CdMg7S6Se2 (P3m1) (+3% biaxial strain in the (0001) plane) was studied in GLLB-SC, where its theoretical energy gap equals 4.23 eV.
ZnSnGeO5 (C2/c) was studied in HSE06, where its theoretical energy gap equals 3.76 eV.
tetragonal Cu2GePbP4 (I-4) was studied in HSE06, where its theoretical energy gap equals 0.00 eV.
Within HSE12s, orthorhombic URe2 is found to have a theoretical energy gap of 0.00 eV.
tetragonal La5AgS8 (I-4) (+0.8% (100) biaxial strain) was studied in r2SCAN0, where its theoretical energy gap equals 3.39 eV.
tetragonal HfZrPt2AlBi (I-4) was studied in revPBE0, where its theoretical energy gap equals 1.86 eV.
tetragonal ordered MnCoPdGa0.5Al0.5 (P-4m2) was studied in HSE03, where its theoretical energy gap equals 0.00 eV.
Within r2SCAN, monoclinic ordered Hf0.5Zr1.5NiGeSi (Cm) (-4.5% biaxial strain in (010), no Poisson relaxation) is found to have a theoretical energy gap of 0.00 eV.
Within BLYP, rhombohedral TlInB2O6 (R-3) (-2% (11-20) biaxial strain) is found to have a theoretical energy gap of 1.76 eV.
Within r2SCAN, orthorhombic FePtPd3Mn3 (Pmm2) (remark: not the ground state) is found to have a theoretical energy gap of 0.00 eV.
rhombohedral Ba2LaTaO6 (R-3) was studied in RS-DDH (remark: doubtful: the cells may differ in a second way, such as a distortion that only some of them made, so their differences needn't come from the stated change), where its theoretical energy gap equals 5.60 eV.
monoclinic Pb6S2SeTe3 (C2/m) (+0.75% (001) biaxial strain) was studied in MN12-SX, where its theoretical energy gap equals 1.34 eV.
rhombohedral Pt3NiTe8 (R-3m) (in the unit cell of Pt3NiSe8) was studied in PBEsol+DMFT, where its theoretical energy gap equals 0.00 eV.
Within GW (G0W0@PBEsol), hexagonal ordered InSe0.5S0.5 (P-6m2) is found to have a theoretical energy gap of 1.15 eV.
B2 lead(II) telluride (under an applied pressure of 1.5 GPa) was studied in BEEF-vdW, where its theoretical energy gap equals 0.00 eV. Measurements on PbTe (Fm-3m) at ambient pressure find a band gap of 0.31 eV (direct).
orthorhombic Fr2Sb3 (Fmmm) (in the unit cell of Fr2Bi3) was studied in HSE06, where its theoretical energy gap equals 0.23 eV.
orthorhombic ordered In0.625Ga0.375N (C222) was studied in HSE06, where its theoretical energy gap equals 1.32 eV.
RbTe (P-62m) (at 0.5 GPa) was studied in HSE12, where its theoretical energy gap equals 1.45 eV.
Within PBEsol+DMFT, tetragonal FeSc2Si2 (P4/mbm) (in the unit cell of FeTi2Si2) is found to have a theoretical energy gap of 0.00 eV.
B2PAs (R3m) (+1.2% biaxial strain in the (10-10) plane) was studied in HSE06, where its theoretical energy gap equals 1.61 eV.
Within r2SCAN-L, MgSn2Bi2 (Cmc21) is found to have a theoretical energy gap of 0.00 eV.
monoclinic Fe6Al2GaB6 (C2/m) was studied in PBEsol, where its theoretical energy gap equals 0.00 eV.
Within PBEsol, tetragonal Ti4VGe3 (I4/mcm) (uniaxial strain ε = -1.2% along [110]) is found to have a theoretical energy gap of 0.00 eV.
Within r2SCAN+rVV10, cubic Ca3CdO (Pm-3m) is found to have a theoretical energy gap of 0.00 eV.
Within HSE06, SbOCl (P4/nmm) (on the lattice of GdOCl) is found to have a theoretical energy gap of 2.45 eV.
hexagonal ZrCo5 (P6/mmm) was studied in WC, where its theoretical energy gap equals 0.00 eV.
Within mBEEF, TaMo6 (R-3m) is found to have a theoretical energy gap of 0.00 eV.
tetragonal Ta5WCo4 (P4/mmm) (in the unit cell of Ta5WMo4) was studied in r2SCAN+rVV10, where its theoretical energy gap equals 0.00 eV.
tetragonal Ca3Ag2In (P4/mmm) was studied in PBEsol, where its theoretical energy gap equals 0.00 eV.
orthorhombic Ba3SSe2 (Immm) (applied [001]–[100] shear of +4.5%) was studied in HSE06, where its theoretical energy gap equals 2.84 eV.
Within HISS, RuAl2 (Fddd) is found to have a theoretical energy gap of 0.75 eV. Experiment gives it a band gap of 0.3 eV (polycrystal, 95% dense, Arrhenius fit of resistivity above 500 K).
MgCd2Cl6 (C2/m) was studied in r2SCAN, where its theoretical energy gap equals 4.47 eV.